crystal, space group, system, functional, theoretical energy gap [eV], experiment
MgSiO3, C2/m, -, PBEsol0, 6.91, "MgSiO3 (enstatite, Pbca): band gap 8.8 eV (300 K, normal-incidence specular reflectance)"
trigonal ordered Sc₀.₅Al₀.₅N, "P3m1, No. 156", -, GGA-PBE, 3.16, -
WSeTe, -, two-dimensional crystal, HSE06 hybrid DFT, 1.97, -
orthorhombic PbSe, "Cmcm, No. 63", "two-dimensional crystal, 2L", DFT-LDA, 1.01, "bulk PbSe (phase not stated): band gap 0.26 eV (direct, at L point)"
trigonal HfSTe, "P3m1, No. 156", -, rSCAN, 0.00, -
rhombohedral ScZnAlO₄, "R3m, No. 160", -, HSE06 hybrid DFT, 5.08, -
rhombohedral VTaC₂ (112̄0), "R3̄m, No. 166", 6.2 Å thin film, GGA-PBEsol, 0.00, -
SnSSe, P21/m, -, revPBE+D3(BJ), 0.68, "SnSSe (alloy, P-3m1): band gap 1.59 eV (nanostructure, diffuse reflectance)"
α-GeSe, Pnma, "sheet, 4 layers", GGA-PBE, 0.83, "GeSe (Pnma): band gap 1.26 eV (nanostructure, 4 layers, diffuse reflectance)"
rhombohedral ordered Ga₀.₄In₀.₆As, "R3m, No. 160", -, GGA-PBEsol, 0.00, -
Mo4S3Te5, Pm, -, DFT-LDA, 0.50, -
cubic Li₃Sb (110), -, 18.5 Å thin film, HSEsol, 1.48, "bulk Li3Sb (β, Fm-3m): band gap 1.25 eV"
tetragonal Ti₃CN₂ (001), "I4/mmm, No. 139", 6.4 Å thin film, GGA-PBE, 0.00, -
cotunnite (PbCl2), Pnma, "(010) surface, 6.7 Å film", HSE06@PBE, 3.73, "bulk PbCl2 (orthorhombic, Pnma): band gap 4.86 eV (5 K, from n=1 and n=2 excitons, assumed hydrogenic, exciton series)"
orthorhombic ordered Cs₀.₅Rb₀.₅O (100), "Imm2, No. 44", 10.5 Å thin film, HSE06@PBE, 2.35, -
tetragonal Sr₂HfZrO₆, "I4/m, No. 87", -, HSE06 hybrid DFT, 5.39, -